ScHS (space group P-6m2) / r2SCAN meta-GGA / volume: 12.5 Å³/atom
Ba₂Lu₂O₄Te (space group P-1) / DFT (PBE) / density: 6.71 g/cm³ / energy above competing phases: 45 meV/atom / cohesive energy: 5.90 eV/atom
NaLiV₂Cl₆ (space group R3) / r2SCAN meta-GGA / formation energy: -1.84 eV/atom
Tb₂PdAl₃ (space group R-3m) / DFT (PBE) / energy above competing phases: 14 meV/atom
CsTaF6 (space group Fm-3m) / r2SCAN meta-GGA / volume: 29.9 Å³/atom
KLaVO4 (space group P21/m) / r²SCAN+rVV10 (remark: the magnetic order is undecided) / largest atomic moment: 0.64 μB / magnetisation: 0.00 T / lead of parallel spins over the best other order: -1 meV per magnetic atom
Sr₂MnTiO₆ (space group P4/mmm) / r²SCAN+U / net magnetic moment: 0.00 μB/atom
CdPbBi2 (space group P-6m2) / DFT (PBEsol) / formation energy: 0.11 eV/atom
CeCu2Al5 (space group Immm) / r2SCAN meta-GGA (remark: the magnetic order is undecided) / largest atomic moment: 0.93 μB / magnetisation: 0.00 T / size of the spin polarisation at Fermi level: 0.0 % / lead of parallel spins over the best other order: -2 meV per magnetic atom
NiRh2 (space group Immm) / r2SCAN meta-GGA / volume: 12.8 Å³/atom
Cs₃₄Sr₇S₂₄ (space group P1) / HSE06 hybrid DFT / theoretical least direct gap: 2.93 eV
ordered Ba₀.₅Sr₀.₅Te₂ (space group P4/nbm) / DFT (PBE) / net magnetic moment: 0.00 μB/atom
SmOCl (space group R-3m) / r²SCAN+rVV10 (remark: 4f levels left out) / theoretical band gap: 4.53 eV; vs measured: SmOCl (tetragonal layered, DyOCl-type, P4/nmm): optical gap 4.74 eV (powder, diffuse reflectance spectroscopy)
MgCrO4 (space group P3121) / DFT (PBE) / net magnetic moment: 0.00 μB/atom
KIrS₂ (space group P-3m1) / DFT (PBE) / formation energy: -0.71 eV/atom
Sr₂Co₂O₅ (space group Ima2) / r²SCAN+U / density: 5.24 g/cm³